Q: What does DFT-LDA give for In-doped layered hexagonal ZnO with charge-compensating cation vacancies (In on 12.5%, vacancies on 6.25% of cation sites), layers held flat (fully relaxed, single Zn39In6O48 SQS) (remark: not checked against measurements)?
A: The lattice constant a is 3.403 Å and the lattice constant c is 4.482 Å.

Q: What does r²SCAN+rVV10 give for polar orthorhombic (Pca21) ZrO2 with Al on 12.5% of the cation sites and compensating vacancies on 3.12% of the O sites, with the dopants clustered on neighbouring sites (stress-free, Zr28Al4O62 cell) (remark: not checked against measurements)?
A: The lattice constant a is 5.242 Å, the lattice constant b is 5.011 Å and the lattice constant c is 5.048 Å.

Q: What does DFT (PBEsol) give for Sr/Sn co-substituted AlN in the layered hexagonal phase, kept flat, with cation-site fractions of 12.5% and 12.5%, respectively (fully relaxed, single Al36Sr6Sn6N48 SQS) (remark: not checked against measurements)?
A: The lattice constant a is 3.512 Å and the lattice constant c is 4.312 Å.

Task: estimate the DFT (PBEsol) result for Zn/Ti co-substituted GaN in the layered hexagonal phase, kept flat, with cation-site fractions of 16.7% and 16.7%, respectively (lattice-matched in plane to wurtzite (0001), biaxially strained by +2%, one SQS supercell (Ga32Zn8Ti8N48)) (remark: not checked against measurements).
Answer: lattice constant a 3.275 Å and lattice constant c 4.764 Å

Q: What does DFT (PBEsol) give for rock-salt GaN co-doped with 8.33 at.% Li and 16.7 at.% Si (cation basis) (fully relaxed, single Ga36Si8Li4N48 SQS) (remark: not checked against measurements)?
A: The lattice constant a is 4.183 Å.

Q: What does r²SCAN+rVV10 give for wurtzite GaN containing 33.3 at.% lutetium relative to total cations ((0001) layer biaxially strained by +2%, one Ga32Lu16N48 quasirandom cell, no configurational averaging) (remark: not checked against measurements)?
A: The lattice constant a is 3.425 Å and the lattice constant c is 5.147 Å.

Task: estimate the r²SCAN+rVV10 result for rutile TiO2 with 1 Ga for Ti and 1 V for Ti in 16 formula units (lowest arrangement found, stress-free, space group Cm, the ideal rutile cell's axes a ≤ b) (remark: not checked against measurements).
Answer: lattice constant a 4.583 Å, lattice constant b 4.583 Å, lattice constant c 2.948 Å, volume per formula unit 30.96 Å³ and largest deviation of a cell angle from 90° 0.3 degrees

Experimentally, CoPtO2 (R-3m) has a = 2.82, c = 17.8 Å (delafossite).
Q: What does r2SCAN meta-GGA give for CoPtO2 [R-3m]?
A: The lattice constant a is 2.8224 Å and the lattice constant c is 17.7883 Å.

Task: estimate the r²SCAN+rVV10 result for rock-salt AlN co-doped with 2.08 at.% Li and 4.17 at.% Ti (cation basis) (fully relaxed, single Al45Ti2LiN48 SQS) (remark: not checked against measurements).
Answer: lattice constant a 4.048 Å

Task: estimate the r2SCAN meta-GGA result for rock salt AlN with As on 2.08% of the anion sites (stress-free, Al48N47As cell) (remark: not checked against measurements).
Answer: lattice constant a 4.072 Å

Task: estimate the r²SCAN+rVV10 result for a rutile TiO2/GeO2 (101) superlattice (alternating 3 and 1 cation planes, zero stress, space group P21/c, ideal rutile axes) (remark: not checked against measurements).
Answer: lattice constant a 4.536 Å, lattice constant b 4.533 Å, lattice constant c 2.945 Å, volume per formula unit 30.28 Å³ and largest deviation of a cell angle from 90° 0.1 degrees

Q: What does r²SCAN+rVV10 give for zinc blende AlN with Li on 8.33% of the cation sites and P on 8.33% of the cation sites (stress-free, one quasi-random Al40Li4P4N48 cell) (remark: not checked against measurements)?
A: The lattice constant a is 4.348 Å.

Q: What does DFT-LDA give for N-doped Pca2₁ Hf0.5Zr0.5O2 with N substituting on 3.12% of the anion sublattice and compensating O vacancies on 1.56% of O sites ((111) layer biaxially strained by +2%, one Hf16Zr16O61N2 quasirandom cell, no configurational averaging) (remark: not checked against measurements)?
A: The lattice constant a is 5.246 Å, the lattice constant b is 5.041 Å and the lattice constant c is 5.060 Å.

Q: What does r²SCAN+rVV10 give for wurtzite ZnO containing 4.17 at.% cobalt relative to total cations (fully relaxed, single Zn46Co2O48 SQS) (remark: not checked against measurements)?
A: The lattice constant a is 3.225 Å and the lattice constant c is 5.197 Å.

Q: What does DFT (PBEsol) give for polar Pca2₁ Hf0.5Zr0.5O2 containing Sr on 6.25% of cation sites together with compensating O-site vacancies on 3.12% of O sites ((001) layer biaxially strained by +2%, one Hf15Zr15Sr2O62 quasirandom cell, no configurational averaging) (remark: not checked against measurements)?
A: The lattice constant a is 5.371 Å, the lattice constant b is 5.141 Å and the lattice constant c is 5.045 Å.

Task: estimate the DFT (PBEsol) result for (B_Mg)_2(V_Mg)_1 in rock-salt MgO, 16-f.u. cell (lowest arrangement found, stress-free, space group Fmm2, pseudocubic axes a ≤ b ≤ c) (remark: not checked against measurements).
Answer: lattice constant a 4.138 Å, lattice constant b 4.138 Å, lattice constant c 4.356 Å, volume per formula unit 18.64 Å³ and largest deviation of a cell angle from 90° 1.8 degrees

Task: estimate the DFT (PBEsol) result for perovskite-type SrTiO3 in which calcium replaces 1 of the strontium atoms and zirconium replaces 1 of the titanium atoms in 8 formula units (SQS, no configurational averaging, zero stress, space group: P1, pseudocubic axes: a ≤ b ≤ c) (remark: not checked against measurements).
Answer: lattice constant a 3.910 Å, lattice constant b 3.911 Å, lattice constant c 3.918 Å and volume per formula unit 59.91 Å³

Q: What does DFT-LDA give for layered hexagonal ZnO alloyed with Cd (25% of the cation sublattice), flat layers imposed (lattice-matched in plane to wurtzite (0001), biaxially strained by +1%, one SQS supercell (Zn36Cd12O48)) (remark: not checked against measurements)?
A: The lattice constant a is 3.311 Å and the lattice constant c is 4.844 Å.

Task: estimate the HSE06 hybrid DFT result for Mg,Nb-codoped polar orthorhombic Hf0.5Zr0.5O2 (Pca2₁) with 6.25% Mg and 12.5% Nb on the cation sites (fully relaxed, single Hf13Zr13Nb4Mg2O64 SQS) (remark: not checked against measurements).
Answer: lattice constant a 5.251 Å, lattice constant b 5.013 Å and lattice constant c 5.053 Å

Task: estimate the DFT-LDA result for rock-salt AlN co-doped with 16.7 at.% Be and 16.7 at.% Zr (cation basis) (fully relaxed, single Al32Be8Zr8N48 SQS) (remark: not checked against measurements).
Answer: lattice constant a 4.125 Å

Task: estimate the DFT-LDA result for Mg/Zr co-substituted AlN in the layered hexagonal phase, kept flat, with cation-site fractions of 16.7% and 16.7%, respectively (lattice-matched in plane to wurtzite (0001), biaxially strained by 0%, one SQS supercell (Al32Mg8Zr8N48)) (remark: not checked against measurements).
Answer: lattice constant a 3.226 Å and lattice constant c 4.474 Å

Task: estimate the DFT (PBEsol) result for layered hexagonal ZnS alloyed with Mg (25% of the cation sublattice), flat layers imposed (fully relaxed, single Zn36Mg12S48 SQS) (remark: not checked against measurements).
Answer: lattice constant a 4.032 Å and lattice constant c 5.552 Å

Task: estimate the r2SCAN meta-GGA result for polar Pca2₁ Hf0.25Zr0.75O2 containing Mg on 3.12% of cation sites together with compensating O-site vacancies on 1.56% of O sites (fully relaxed, single Zr24Hf7MgO63 SQS) (remark: not checked against measurements).
Answer: lattice constant a 5.269 Å, lattice constant b 5.060 Å and lattice constant c 5.099 Å

Task: estimate the DFT (PBEsol) result for zinc and tungsten co-doped zinc blende GaN, 37.5 at.% Zn and 12.5 at.% W on the cation sublattice (fully relaxed, single Ga24Zn18W6N48 SQS) (remark: not checked against measurements).
Answer: lattice constant a 4.567 Å